First-principles data

Q: What does PBEsol give for Ta2O5 (space group Pmmn, #59) (-1.5% axial strain in the [010] direction) (remark: without LO-TO splitting)?
A: The highest phonon wavenumber at q = 0 (without LO–TO splitting) is 1015 cm-1.

Task: estimate the PBEsol result for ordered KSe0.5S0.5 (space group P63mc, #186).
Answer: V/N 31.0 Å3/atom

Q: What does SevenNet-0 (machine-learned potential) give for Pd2AgAu (space group P2/m, #10)?
A: The lowest optical phonon frequency at Γ (imaginary shown as negative) is 51.36 cm-1.

Q: What does HSE06 give for ordered Rb0.5Na0.5MgP (space group P4mm, #99)?
A: The calculated smallest direct gap is 1.983 eV.

Q: What does PBEsol give for KHS (space group P21/m) (-2.4% biaxial strain in the (001) plane)?
A: The lowest optical phonon frequency at Γ (imaginary shown as negative) is 48.41 cm-1, the mean electronic dielectric constant ε∞ is 3.038 and the direction-averaged n(0) is 1.743.

Task: estimate the r²SCAN+D3(BJ) result for Ba2SrCl6 (space group P-62m, #189).
Answer: formation enthalpy -3.00 eV/atom

Task: estimate the PBEsol result for KRhF6 (space group R-3, #148) (external pressure of 20 GPa).
Answer: magnetization M 0.25 μB/atom

Q: What does HSE06 give for InAlBP3 (space group P3m1, #156)?
A: The transverse acoustic velocity vT in polycrystalline form is 3.740 km/s and the θD^el is 463.8 K.

Q: What does r2SCAN give for BaAl2O4 (space group C2) (remark: doubtful)?
A: The V/N is 14.9 Å3/atom.
When BaAl2O4 (P6322) is measured, the volume is 14.82 Å³/atom (diffraction).

Q: What does HSE06 give for ordered In0.8Al0.2Sb (space group Imm2, #44)?
A: The calculated smallest direct gap is 0.634 eV.

Q: What does PET-OMat-S (machine-learned potential) give for Rb3K3TeS2Se3 (space group R3)?
A: The bulk modulus is 14 GPa.

Task: estimate the LDA result for Pd2B (space group Pnnm, #58) (-3.6% equibiaxial strain in (100)).
Answer: calculated Eg 0.00 eV

Q: What does PBEsol give for ordered Mg0.8Zn0.2O (space group Immm, #71)?
A: The calculated Eg is 3.20 eV.

Task: estimate the PBEsol result for Zr5TiO6 (space group P-6, #174).
Answer: formation enthalpy -2.76 eV/atom

Task: estimate the GAM result for ScCuSe2 (space group P-421m, #113).
Answer: θD^el 259.1 K

Q: What does HSE06+D3(BJ) give for ordered In0.25Al0.25Ga0.5Te0.25Se0.75 (space group Cm, #8)?
A: The calculated smallest direct gap is 1.444 eV.

Q: What does HISS give for W2MoS5Te (space group P3m1)?
A: The calculated smallest direct gap is 1.152 eV.

Q: What does r2SCAN give for BaCaPBr (space group R3m, #160) (in the BaCaPCl lattice)?
A: The calculated smallest direct gap is 1.687 eV.

Q: What does CAM-B3LYP give for C (space group Fd-3m, #227) (+1.2% equibiaxial strain in (110))?
A: The calculated Eg is 8.55 eV.
When unstrained C (diamond, Fd-3m) is measured, the band gap is 5.6 eV.

Task: estimate the PBEsol result for Lu3GaSiGe3O14 (space group C2/m) (remark: doubtful: the cell and its end members may not have kept one structure).
Answer: mixing energy relative to Lu4SiGe3O14 and Ga4SiGe3O14 in the R-3m structure -8.393 meV/atom

Q: What does MS-B86bl give for scheelite-type PbWO4 (initial symmetry I41/a)?
A: The V/N is 15.7 Å3/atom.
Experimentally, it has a volume of 15.28 Å³/atom (diffraction).

Task: estimate the PBEsol result for BaAgGe3 (space group Fmm2, #42).
Answer: electronic density of states near the Fermi level (within about 0.4 eV) 0.279 states/eV per atom and highest Γ-point phonon frequency of the simulation cell 204.7 cm-1

Task: estimate the PBEsol result for CrZrCN (space group R3m) (remark: not the ground state).
Answer: polycrystalline longitudinal sound velocity 8.108 km/s, transverse acoustic velocity vT in polycrystalline form 4.846 km/s and θD^el 731.7 K

Q: What does PBEsol give for TiCoAl2 (space group P4/mmm, #123)?
A: The bulk modulus is 141 GPa.